{"formula": "ScTaB4", "sg": "P6/mmm", "xc": "OFR2", "ΔH_f [eV per atom]": -0.90}
{"formula": "FeNi2Ge", "sg": "Fm-3m", "xc": "RPA@PBEsol", "remark": "doubtful: it includes the strain energy of another functional's geometry", "ΔH_f [eV per atom]": -0.14, "experiment": "FeNi2Ge (alloy, Pm-3m): formation enthalpy = -103.2 kJ/mol (high-temperature direct reaction calorimetry)"}
{"formula": "SnGe7Pb4", "sg": "P3m1", "xc": "DFT-PBEsol", "ΔH_f [eV per atom]": 0.27}
{"formula": "NaGaIn2Cl6", "sg": "R-3", "xc": "DFT-HSE06", "ΔH_f [eV per atom]": -1.18}
{"formula": "NaAlH4 (sodium alanate)", "sg": "Cmcm, #63", "xc": "RPA@r2SCAN", "ΔH_f [eV per atom]": -0.23, "experiment": "NaAlH4 (I41/a): formation enthalpy = -27 kcal/mol, or -0.195 eV/atom (298 K)"}
{"formula": "Al2MgSe4", "sg": "I-42m, #121", "xc": "PET-OMat-S (machine-learned potential)", "ΔH_f [eV per atom]": -0.97}
{"formula": "Al2RuCa", "sg": "P4/mmm, #123", "xc": "WC", "ΔH_f [eV per atom]": -0.44}
{"formula": "AlZrSb2", "sg": "Amm2, #38", "xc": "PET-OMat-S (machine-learned potential)", "ΔH_f [eV per atom]": -0.43}
{"formula": "KCaCoH6", "sg": "F-43m", "xc": "RPA@r2SCAN", "ΔH_f [eV per atom]": -0.35}
{"formula": "Li3Cs3Sb2", "sg": "R-3m, #166", "xc": "DFT-HSE06", "ΔH_f [eV per atom]": -0.56}
{"formula": "Ag2SiSeTe2", "sg": "Cmc21, #36", "xc": "DFT-PBEsol", "ΔH_f [eV per atom]": -0.07}
{"formula": "ZrGeTe", "sg": "P4/nmm, #129", "xc": "MS0", "ΔH_f [eV per atom]": -0.87}
{"formula": "LaAlTa2O8", "sg": "Cmmm", "xc": "WC", "ΔH_f [eV per atom]": -3.12}
{"formula": "Al2Sc6O", "sg": "Fm-3m, #225", "xc": "TM", "ΔH_f [eV per atom]": -0.92}
{"formula": "Zn2Cd2SeS3", "sg": "C2, #5", "xc": "PET-MAD-S 1.6 (machine-learned potential)", "ΔH_f [eV per atom]": -0.89}
{"formula": "TaRuAl", "sg": "Cmcm", "xc": "MACE-MPA-0 (machine-learned potential)", "ΔH_f [eV per atom]": -0.45}